PbB2S4 (space group I422); HSE06; volume 19.3 Å^3/atom
TaGeW2Si2 (space group Amm2), pressure: 15 GPa; HSEsol; volume 13.8 Å^3/atom
PuRh3 (space group Pm-3m), biaxial ε_∥ = +1.2%, (111) plane; r²SCAN; volume 15.8 Å^3/atom [observed: unstrained PuRh3 (Pm-3m): volume = 16.51 Å³/atom (diffraction)]
CSe2 (space group Cmce), pressure: 2 GPa; r2SCAN+D3(BJ); volume 24.4 Å^3/atom
Ti2PdNiGa4 (space group Amm2); r²SCAN; volume 14.9 Å^3/atom
C3H6N8O6 (space group P-1), pressure: 2 GPa; r2SCAN+D3(BJ); volume 8.8 Å^3/atom [observed: C3H6N8O6 (P-1) at ambient pressure: volume = 10.13 Å³/atom (298 K, diffraction)]
LaPt2Ni (space group P4/mmm); LDA; volume 16.7 Å^3/atom
MnSnCl6 (space group P312); WC (remark: not the ground state); volume 22.8 Å^3/atom
URh2Sn2 (space group I4/mmm); HSE06 (remark: not the ground state); volume 21.3 Å^3/atom
LaDyNi4Ga2 (space group P-6m2); r²SCAN; volume 17.2 Å^3/atom
YAg5 (space group C2/m); PBEsol (remark: doubtful: it relaxed to a cell whose proportions differ from the given one's by over 8%); volume 18.5 Å^3/atom
CsCN (space group Cc), pressure: 0.5 GPa; rev-vdW-DF2; volume 30.3 Å^3/atom
BaPdZn3 (space group Pm-3m), pressure: 6 GPa; PBEsol; volume 21.1 Å^3/atom
RuIn3 (space group P42/mnm), biaxial ε_∥ = +2%, (110) plane; r²SCAN; volume 23.2 Å^3/atom
calcite-type InBO3 (space group R-3c), uniaxial strain ε = +1% along [1-100]; PET-OMat-S (machine-learned potential); volume 10.9 Å^3/atom [observed: unstrained InBO3 (R-3c): volume = 10.36 Å³/atom (296 K, diffraction)]
PdPtBi2O8 (space group P2/m), biaxial ε_∥ = -0.5%, (100) plane; PET-OMAD-S (machine-learned potential); volume 12.9 Å^3/atom
RbTe (space group P-62m), pressure: 2 GPa; PBEsol; volume 40.9 Å^3/atom
C10H12N2 (space group P21/c); r2SCAN+rVV10; volume 8.4 Å^3/atom [observed: volume = 9.28 Å³/atom (298 K, diffraction)]
Co2Ga2S5 (space group P63/mmc); r2SCAN+rVV10; volume 17.5 Å^3/atom
YSc4N5 (space group R-3m), uniaxial strain ε = +2% along [1-100]; MACE-MPA-0 (machine-learned potential); volume 12.3 Å^3/atom
HfNi2Ru4Zn (space group Amm2), -2.25% biaxial strain in the (001) plane; r2SCAN+rVV10; volume 13.3 Å^3/atom
ordered In0.125Al0.875As0.875P0.125 (space group Cm), biaxial ε_∥ = -3%, (100) plane; PBEsol; volume 22.2 Å^3/atom
CsNaMgPb (space group Ama2), +0.75% uniaxial strain along [001]; PBEsol; volume 39.9 Å^3/atom
Cs2RhCl5 (space group P4/mmm); PBEsol; volume 31.7 Å^3/atom
ordered Ta0.5Nb0.5Pd2 (space group Cmmm), biaxial ε_∥ = -2%, (001) plane; PBEsol; volume 15.1 Å^3/atom
ZrSn2S4Se2 (space group C2/m); HSE06+D3; volume 24.4 Å^3/atom
Cd5ZnSSe5 (space group P3m1), biaxial ε_∥ = -1%, (0001) plane; r²SCAN; volume 27.0 Å^3/atom
SbSe2 (space group C2/m), -1% biaxial strain in the (001) plane; rVV10; volume 28.3 Å^3/atom
BaMgAg2V2O8 (space group P-3); MACE-MPA-0 (machine-learned potential); volume 14.3 Å^3/atom
NbMo2Se4Te2 (space group P-6m2), -0.8% uniaxial strain along [11-20]; rev-vdW-DF2; volume 23.0 Å^3/atom
LaAuSi (space group P63mc); PBEsol; volume 22.6 Å^3/atom
Ba2Ca2SbBiS (space group I4mm); r²SCAN; volume 36.1 Å^3/atom